Within r²SCAN, Be1 Ge2 Hg1 P4 [I-4] is found to have a bulk elastic modulus of 83 GPa. Within r2SCAN with the gap of HSE06, with independent particles, B1 Bi3 O9 Te1 [P63] is found to have a largest principal refractive index in the long-wavelength limit of 2.11 and a single-oscillator energy E0 of 7.8 eV. γ-InSe was studied in r2SCAN+rVV10, where its formation energy from the elements equals -0.65 eV/atom. When InSe (R3m) is measured, the formation enthalpy is -118 kJ/mol (at 298 K). Within r²SCAN, the (0001) facet of Mg1 Pd1 Y1 [P-62m] is found to have a surface energy γ of 1.13 J/m².